Computed values

## CdZn$_3$O$_4$ (P3m1, No. 156)
PBEsol+D3 results
remark: doubtful: the gap is so narrow that the bands may be crossed or inverted
computed E$_g$: 0.10 eV
observed: CdZn3O4 (alloy, P63mc): band gap = 2.46 eV (film, near-band-edge luminescence)

## NbSiC2 (P63mc)
GGA-PBEsol results
computed E$_g$: 0.00 eV

## ZrO2 (P42/nmc), at 8 GPa
GW (G0W0@PBEsol) results
computed E$_g$: 5.69 eV
observed: ZrO2 (tetragonal, P42/nmc) at ambient pressure: band gap = 5.8 eV

## LiAuCuAl (F$\bar{4}$3m, No. 216), constrained to the LiAuAgAl lattice
SCAN results
computed E$_g$: 0.00 eV

## SnPtSe$_4$ (P$\bar{3}$m1, No. 164), +1.5% (0001) biaxial strain
rev-vdW-DF2 results
computed E$_g$: 0.00 eV

## MnZn$_4$S$_5$ (P3m1, No. 156)
PBE0 results
computed E$_g$: 2.96 eV

## InGa2P3 (R3), at 1.5 GPa
GGA-PBEsol results
computed E$_g$: 0.97 eV

## Ba$_2$ZnSO$_6$ (Fm$\bar{3}$m, No. 225)
HSE results
computed E$_g$: 1.17 eV

## Pb$_2$HfTiO$_6$ (P4mm, No. 99)
WC results
computed E$_g$: 1.60 eV

## 4H diamond (C), +1.6% [0001] uniaxial strain, lateral dimensions fixed
GW (G0W0@PBEsol) results
computed E$_g$: 5.89 eV
observed: unstrained C (diamond, Fd-3m): band gap = 5.6 eV (300 K)

## GeC (R-3m)
GLLB-SC results
computed E$_g$: 2.14 eV

## Na$_2$SiBrI$_5$ (I4mm, No. 107)
GGA-PBEsol results
computed E$_g$: 0.18 eV